When Ga4PN3 in P-43m is calculated with PBE, the atomic volume is 14 Å3/atom. We ran LDA on rock-salt ZrC in Fm-3m and found that its atomic volume is 13 Å3/atom. Experiment gives it a volume of 12.98 Å³/atom (298 K, diffraction). We ran MACE-MPA-0 (machine-learned potential) on MgSnN2 in P3m1 (at 8 GPa) and found that its atomic volume is 14 Å3/atom. When Sn2CuCo in P-6m2 (-2% uniaxial strain along [11-20]) is calculated with LDA, the atomic volume is 17 Å3/atom. When TiSi in Cmmm (+3% biaxial strain in the (001) plane) is calculated with PET-OMAD-S (machine-learned potential), the atomic volume is 15 Å3/atom. When Co3Rh in Pmm2 (+3% uniaxial strain along [001]) is calculated with PBE, the atomic volume is 12 Å3/atom. When AgAl in C2/m (-1% biaxial strain in the (100) plane) is calculated with EAM (force field), the atomic volume is 17 Å3/atom. Experimentally, unstrained AgAl (R-3m) has a volume of 17.18 Å³/atom (diffraction). When AlGaN2 in P3m1 (+2.4% uniaxial strain along [1-100]) is calculated with PBE, the atomic volume is 11 Å3/atom. We ran PBEsol on W3CsO9 in P6/mmm (at 5 GPa) and found that its atomic volume is 14 Å3/atom. When spinel Cr2MnS4 in Fd-3m is calculated with PBEsol (remark: not the ground state), the atomic volume is 18 Å3/atom. In the lab, Cr2MnS4 (Fd-3m) shows a volume of 18.45 Å³/atom (diffraction). We ran r2SCAN on MgTe3 in P-421m and found that its atomic volume is 36 Å3/atom. We ran LDA on Ca3Cu2O4Cl2 in I4/mmm and found that its atomic volume is 13 Å3/atom. When tetragonal ZrSrO3 in I4/mcm is calculated with CHGNet 0.3.0 (machine-learned potential), the atomic volume is 14 Å3/atom. Measurements on ZrSrO3 (Pnma) find a volume of 13.79 Å³/atom (diffraction). We ran PBE+U on V2CaO6 in Fm-3m and found that its atomic volume is 12 Å3/atom. We ran SevenNet-0 (machine-learned potential) on Pt3PdGe2Si2 in Pm and found that its atomic volume is 16 Å3/atom. When pyrite CuS2 (-2% uniaxial strain along [111]) is calculated with PET-OMat-S (machine-learned potential), the atomic volume is 16 Å3/atom. Experiment gives unstrained CuS2 (Pa-3) a volume of 16.17 Å³/atom (diffraction). We ran PBE+D3(BJ) on ZnBa3P2S in P4/mmm (at 1.5 GPa) and found that its atomic volume is 31 Å3/atom. When Ge3Si3P8 in P-6 is calculated with PBEsol, the atomic volume is 22 Å3/atom. We ran PET-OMat-S (machine-learned potential) on IrCo2Al6 in P4/mmm (at 4 GPa) and found that its atomic volume is 15 Å3/atom. We ran PET-OMAD-S (machine-learned potential) on w-InN and found that its atomic volume is 16 Å3/atom. In experiments on it, the volume is 15.39 Å³/atom (diffraction). We ran Stillinger-Weber (force field) on wurtzite ZnS (+0.8% uniaxial strain along [11-20]) and found that its atomic volume is 20 Å3/atom. When unstrained ZnS (P63mc) is measured, the volume is 19.81 Å³/atom (diffraction). When GaTlSeTe in R3m is calculated with optB88-vdW, the atomic volume is 32 Å3/atom. We ran GFN1-xTB (tight binding) on ScB4As5 in R3m and found that its atomic volume is 13 Å3/atom. We ran PET-OMat-S (machine-learned potential) on W2GeSi3 in Amm2 (-0.8% biaxial strain in the (001) plane) and found that its atomic volume is 14 Å3/atom.